Calculated properties

RbCdFeF6 (space group Imma, orthorhombic)
functional: PBE+U
maximum site-projected spin moment: 4.410 Bohr magnetons

SrZrFe4 (space group F-43m, cubic), spins ferromagnetic
functional: PBE
maximum site-projected spin moment: 2.100 Bohr magnetons

V5Bi3O14 (space group Cm)
functional: PBE+U
maximum site-projected spin moment: 1.470 Bohr magnetons

AgCuCr2O4 (space group C2/m, monoclinic), +6.75% shear strain between [100] and [010]
functional: r2SCAN
maximum site-projected spin moment: 2.868 Bohr magnetons

MnTiO4 (space group Cmmm, orthorhombic)
functional: LDA
maximum site-projected spin moment: 2.461 Bohr magnetons

FeCl2 (space group P42/mnm, tetragonal)
functional: PBE+U
remark: not the ground state
maximum site-projected spin moment: 3.594 Bohr magnetons
experiment: FeCl2 (R-3m): ordered moment = 4.5 μB (for Fe, neutron diffraction)

Cu2P2O7 (space group C2, monoclinic), on the lattice of Cu2V2O7
functional: vdW-DF
remark: doubtful: it relaxed to a cell whose proportions differ from the given one's by over 8%
maximum site-projected spin moment: 0.536 Bohr magnetons

CsRbV2F10 (space group Pmc21, orthorhombic)
functional: PBE+U
maximum site-projected spin moment: 0.990 Bohr magnetons

Rb2TlCrF6 (space group Fm-3m, cubic)
functional: r2SCAN
maximum site-projected spin moment: 2.880 Bohr magnetons

MgNi3Si2O8 (space group P-3m1, trigonal)
functional: r2SCAN
maximum site-projected spin moment: 1.660 Bohr magnetons

MnO2 (space group Pnnm)
functional: LDA+U
remark: not the ground state
maximum site-projected spin moment: 2.774 Bohr magnetons
experiment: MnO2 (rutile, P42/mnm): ordered moment = 2.34 μB (for Mn, neutron scattering)

Cs2Li3MnO4 (space group Ibam)
functional: PBE+U
maximum site-projected spin moment: 3.730 Bohr magnetons